1. C15 ZrCr2 [Fd-3m]: OFR2 elastic modulus C33 268 GPa, elastic modulus C44 64.5 GPa, elastic modulus C66 64.5 GPa
2. Ca2CuO3 [Immm]: AM05 elastic modulus C33 270 GPa, elastic modulus C44 103 GPa, elastic modulus C66 37.2 GPa
3. rocksalt SrSe: PBE0 V/N 30.8 Å^3/atom; vs observed: volume = 30.23 Å³/atom (diffraction)
4. CeS [Fm-3m]: LAK E_f -2.35 eV per atom; vs observed: formation enthalpy = -459.4 kJ/mol (298 K)
5. fluorite CeO2: revTPSS E_f -3.45 eV per atom; vs observed: formation enthalpy = -1089 kJ/mol (fluorite, 298 K)
6. rock-salt LiBr [Fm-3m]: HSE06 hybrid DFT effective isotropic shear modulus μ 17.1 GPa, Young's modulus (isotropic average) 42.3 GPa, Poisson's ratio (polycrystalline average) 0.235, elastic modulus C11 44.0 GPa, elastic modulus C12 17.9 GPa, elastic modulus C13 17.9 GPa; vs observed: shear modulus = 14.7 GPa (rock salt, 300 K, Hill average of single-crystal elastic constants, ultrasonic pulse), Young's modulus = 37.67 GPa (NaCl structure, polycrystal, 298 K, Voigt-Reuss-Hill average of single-crystal constants, from single-crystal elastic constants), Poisson's ratio = 0.267 (single crystal, 300 K), C11 = 39.4 GPa (300 K), C12 = 18.8 GPa (rock salt, single crystal)
7. perovskite EuMnO3: DFT-LDA Eu spin moment 6.21 μ_B, Mn spin moment 2.21 μ_B
8. CaZn2P2 [P-3m1]: vdW-DF3-opt2 V/N 18.9 Å^3/atom; vs observed: volume = 19.31 Å³/atom (diffraction)